DFT results

compound & space group & case & lab value & method & remark & formation energy [eV/atom] \\
\hline
tetragonal Co$_{2}$InS$_{2}$ & I4/mmm & - & - & LDA & doubtful: it includes the strain energy of another functional's geometry & -0.46 \\
La2Co2NiPt & Pmma & 1 + 1 superlattice & - & TM & doubtful: it includes the strain energy of another functional's geometry & -0.21 \\
NdCo₂Cd & Pmma & - & - & r2SCAN & doubtful: it includes the strain energy of another functional's geometry & -0.11 \\
orthorhombic Th$_{2}$CuAgAsPO$_{2}$ & Pmm2 & superlattice, 1/1 stacking & - & r2SCAN & - & -2.10 \\
trigonal Sr$_{2}$MnZnO$_{2}$Se$_{2}$ & P3m1 & - & - & r2SCAN & - & -2.06 \\
1T-CrTe2 & P-3m1 & - & - & rVV10 & - & -0.13 \\
trigonal Ni$_{2}$Zn$_{2}$Ge & P$\bar{3}$m1 & - & - & PBEsol & - & -0.26 \\
Pd2AgGa & P4/mmm & - & - & LDA & doubtful: it includes the strain energy of another functional's geometry & -0.44 \\
trigonal TiNbC & P3m1 & superlattice, 3/3 stacking & - & r2SCAN & - & -0.67 \\
SnSiO4 & Cmmm & - & - & RPA@r2SCAN & - & -2.30 \\
tetragonal MgAlY$_{6}$C$_{2}$ & P4/mmm & superlattice, 2/2 stacking & - & N12 & doubtful: it includes the strain energy of another functional's geometry & -0.27 \\
rhombohedral CoPdNi$_{2}$ & R$\bar{3}$m & - & - & SevenNet-l3i5 (machine-learned potential) & - & 0.05 \\
rhombohedral Li$_{2}$WS$_{3}$ & R$\bar{3}$c & - & - & r2SCAN & - & -0.95 \\
Ga4TeSeS2 & P3m1 & 1 + 1 superlattice & - & LDA & doubtful: it includes the strain energy of another functional's geometry & -0.53 \\
KRbInCuCl6 & F-43m & 1 + 1 superlattice & - & LDA & doubtful: it includes the strain energy of another functional's geometry & -1.50 \\
tetragonal MoPd$_{3}$ & I4/mmm & - & - & r2SCAN-L & doubtful: it includes the strain energy of another functional's geometry & 0.00 \\
fluorite-type platinum dialuminide & Fm$\bar{3}$m & - & formation enthalpy = -252 kJ/mol, or -0.8706 eV/atom (quoted from the de Boer and Pretorius compilations) & SCAN & doubtful: it includes the strain energy of another functional's geometry & -1.17 \\
tetragonal SrAuP & I$\bar{4}$m2 & - & - & LDA & doubtful: it includes the strain energy of another functional's geometry & -0.90 \\
hexagonal KInO$_{2}$ & P6$_{3}$/mmc & - & - & PBEsol & - & -1.67 \\
BaMgPH & P3m1 & - & - & RPA@r2SCAN & - & -0.97 \\
trigonal LaScPd$_{2}$Ga$_{2}$ & P$\bar{3}$m1 & - & - & PBEsol & - & -0.86 \\
Pd2AuSn & Fm-3m & - & - & vdW-DF3-opt2 & - & -0.37 \\
rhombohedral ordered Na$_{0.5}$Li$_{0.5}$TaO$_{3}$ & R3 & superlattice, 1/1 stacking & - & LDA & doubtful: it includes the strain energy of another functional's geometry & -3.02 \\
trigonal Pd$_{2}$In$_{3}$ & P$\bar{3}$m1 & - & formation enthalpy = -285 kJ/mol, or -0.591 eV per atom (at 300 K, by direct drop calorimetry) & r2SCAN & - & -0.55 \\
Ba3Ca3S5 & Cm & 1 + 1 superlattice & - & SCAN+rVV10 & doubtful: it includes the strain energy of another functional's geometry & -2.17 \\
monoclinic ordered Zn$_{0.5}$Cd$_{0.5}$S$_{0.25}$Se$_{0.25}$Te$_{0.5}$ & C2 & superlattice, 1/1 stacking & - & r2SCAN & - & -0.67 \\
tetragonal CaMg$_{2}$InO & P4/mmm & - & - & r2SCAN & - & -1.22 \\
tetragonal MgMnSe$_{2}$ & P4/mmm & superlattice, 1/1 stacking & - & r2SCAN & not the ground state & -1.17 \\
orthorhombic TiTa & Pmmn & - & - & optB88-vdW & doubtful: it includes the strain energy of another functional's geometry & 0.06 \\
ScHfN2 & P4/mmm & - & - & RPA@r2SCAN & - & -1.99 \\
rhombohedral Ta$_{3}$Ti$_{3}$Ge$_{2}$ & R32 & superlattice, 1/1 stacking & - & SCAN+rVV10 & doubtful: it includes the strain energy of another functional's geometry & -0.35 \\
MoWRhCo & Pmmm & 1 + 1 superlattice & - & BEEF-vdW & doubtful: it includes the strain energy of another functional's geometry & -0.02 \\